Computed values

Li2TiO3 (space group Pmmn); HSE; computed energy band gap: 4.3 eV
GaSe (space group P-6m2); r²SCAN; electron density-of-states effective mass: 0.14 m_e; effective electron mass m_n* in the direction of lowest mass: 0.14 m_e; maximum directional electron effective mass: 0.15 m_e; energy separation to the next conduction band at the CBM: 0.95 eV; hole density-of-states effective mass: 0.61 m_e; smallest principal effective mass of holes: 0.14 m_e; vs observed: hole mass = 1.1 m_e (epsilon (AB stacking), in the basal plane, 85 K, ARPES); GaSe (hexagonal, P63/mmc): electron mass = 0.5 m_e (in the basal plane)
CoCu2Be2 (space group I4/mmm); GGA-PBEsol; intrinsic (phonon-limited) resistivity along the easy transport direction at 300 K: 4.70 uOhm cm; electrical resistivity anisotropy ratio (max/min): 1.24; phonon contribution to the electrical resistivity at 77 K (Ziman formula): 0.50 uOhm cm; phonon-limited (1/ρ)(dρ/dT) at T = 300 K: 0.42 % per K; electron mean free time in the Drude model at 300 K: 26.2 fs; plasma frequency (PBEsol): 6.09 eV
MoTc3AlB4 (space group Pmm2); a learned potential, which relaxed it where DFT didn't; equilibrium volume predicted by a machine-learned interatomic potential: 10.22 Å³ per atom; formation energy E_f from a purely MLIP-based relaxation: -0.421 eV atom⁻¹; distance to the convex hull for the structure optimised solely with a machine-learnt potential: 28 meV per atom
ordered TaW0.5Mo0.5 (space group Fm-3m); GGA-PBEsol; ΔH_f: -0.1 eV atom⁻¹
RhLiRb2H6 (space group P-3m1); r2SCAN+rVV10; density: 3.26 g/cm³; formation energy with respect to competing phases: -45 meV per atom; cohesive energy: 2.79 eV atom⁻¹
Bi2KTe4 (space group P4/mmm); vdW-DF-cx; average volume per atom: 34 Å³ per atom
ordered Mg0.5Zn0.5O (space group R-3m); r²SCAN; magnetization M: 0.0 Bohr magnetons per atom